Simulation summary

Task: estimate the HSE06 hybrid DFT result for the (001) surface of IrPt (I4_1/amd, no. 141) (film 3.9 angstroms in thickness) (remark: doubtful: it includes the strain energy of another functional's geometry).
Answer: E_surf 2.62 J m⁻²

Measurements on UN (Fm-3m) find an ordered moment of 0.75 μB (for U), a Poisson's ratio of 0.263 (NaCl type), a longitudinal speed of sound of 4.8 km/s (corrected to zero porosity, by ultrasonic pulse-echo, on a polycrystal), a transverse speed of sound of 2.75 km/s (polycrystal, ultrasonic pulse-echo) and a Debye temperature of 366 K (rock-salt).
Task: estimate the DFT-LDA result for rock-salt UN.
Answer: C44 32.59 GPa, highest spin moment of any atom 0.766 Bohr magnetons, νH 0.380, vL (polycrystal) 4.742 km/s, aggregate shear-wave velocity VS 2.087 km/s and Debye temperature derived from elastic moduli 293.1 K

Q: What does HSE06 hybrid DFT give for the (100) surface of MgZn2S3 (Cmc2_1, no. 36) (film 17.4 angstroms in thickness)?
A: The valence band maximum below the vacuum level is 7.15 eV.

Q: What does DFT-LDA give for ordered W0.5Mo0.5GeSi (Amm2, no. 38)?
A: The density of states within about 0.4 eV of the Fermi energy is 0.193 states/eV per atom.

Q: What does MS-PBEl give for an ultrathin sheet of Nb2Mo3S7Se3 (remark: doubtful)?
A: The valence band maximum below the vacuum level is 5.91 eV.

Task: estimate the HSE06 hybrid DFT result for the (001) surface of LiYF4 (I41/a) (10.7 Å film).
Answer: electron affinity 1.32 eV

Q: What does MS1 give for Be2HgZn3S6 (C2) (remark: doubtful: it includes the strain energy of another functional's geometry)?
A: The formation energy from the elements is -0.79 eV/atom.

Q: What does SevenNet-0 (machine-learned potential) give for the (11-20) surface of KIBr2 (R-3m) (7.9 Å film)?
A: The E_surf is 0.09 J m⁻².

Q: What does N12 give for LaLuCu2O5 (Cm, no. 8)?
A: The density of states within about 0.4 eV of the Fermi energy is 0.245 states/eV per atom.

Task: estimate the GGA-PBEsol result for La2Pd2PAsO2 (P4mm, no. 99).
Answer: volume 17.7 Å3/atom

Task: estimate the r2SCAN meta-GGA result for the (110) surface of KTlCl2 (Fm-3m, no. 225) (film 8.0 angstroms in thickness).
Answer: electron affinity 2.07 eV

Q: What does PBEsol+D3(BJ) give for a neutral O interstitial in CsKS (P4/nmm) (24-atom cell, from the pure elements) (remark: doubtful: it includes the strain energy of another functional's geometry)?
A: The formation energy is -1.66 eV.

Q: What does HSE06 hybrid DFT give for a neutral missing Ni atom (v_Ni) in Mg3NiO4 (Cmmm, no. 65) (supercell size: 32 atoms)?
A: The theoretical highest occupied to lowest unoccupied eigenvalue gap is 0.060 eV, the net spin magnetic moment per cell is 4 Bohr magnetons and the highest spin moment of any atom is 1.489 Bohr magnetons.

Task: estimate the GGA-PBEsol result for the (001) surface of orthorhombic perovskite YGaO3 (film 7.9 angstroms in thickness).
Answer: E_surf 1.46 J m⁻²

Task: estimate the GGA-PBEsol result for a neutral Co-on-Fe antisite (Co_Fe) in FeCo2Ga (P4/mmm, no. 123) (32-atom supercell, elemental reference states).
Answer: formation energy 0.52 eV

Task: estimate the rev-vdW-DF2 result for a neutral Ta interstitial (Ta_i) in HfTaS2Te2 (P3m1, no. 156) (supercell size: 24 atoms).
Answer: density of states within about 0.4 eV of the Fermi energy 0.394 states/eV per atom

Q: What does PBEsol+DMFT give for CrNi4 (I4/m, no. 87)?
A: The largest long-lived d-shell local moment in the paramagnetic state is 0.895 Bohr magnetons, the highest instantaneous on-site magnetic moment of the d electrons is 2.316 Bohr magnetons and the mass enhancement m*/m is 1.779.

Q: What does SCAN give for a neutral missing N atom (v_N) (next to 4 Hf and 2 Mg) in MgHf3N4 (Pm-3m, no. 221) (32-atom supercell, elemental reference states) (remark: doubtful: it includes the strain energy of another functional's geometry)?
A: The formation energy is 4.56 eV.

Q: What does GGA-PBEsol give for the (010) surface of Au3In5Sn (Imm2, no. 44) (film 13.9 angstroms in thickness)?
A: The density of states within about 0.2 eV of the Fermi energy is 0.393 states/eV per atom.

Task: estimate the rev-vdW-DF2 result for ordered WSe1.5Te0.5 (Pm, no. 6).
Answer: theoretical energy band gap 0.00 eV

Task: estimate the GGA-PBEsol result for the (010) surface of Sc6SiSe3S2 (C2/m, no. 12) (film 5.6 angstroms in thickness).
Answer: density of states within about 0.2 eV of the Fermi energy 0.427 states/eV per atom

Task: estimate the r2SCAN meta-GGA result for a substitutional Ti impurity at the Y site (Ti_Y) in YScO4 (Cm, no. 8) (dopant: Ti, 12.5%).
Answer: lattice parameter a 6.671 Å, lattice parameter b 3.522 Å, c lattice constant 5.916 Å, avg. dopant–NN distance (7 neighbors) 2.069 Å and ΔV_atom/V_atom -1.814 %

Task: estimate the HISS result for the (001) surface of ordered Hf0.6Ti0.4N (I4/mmm, no. 139) (film 11.0 angstroms in thickness).
Answer: work function φ 1.98 eV

Q: What does r2SCAN meta-GGA give for a substitutional Cr impurity at the Mn site (Cr_Mn) in Nb6MnAl (Pm-3, no. 200) (1-in-4 replacement)?
A: The lattice parameter a is 5.124 Å, the avg. dopant–NN distance (12 neighbors) is 2.857 Å and the ΔV_atom/V_atom is 0.247 %.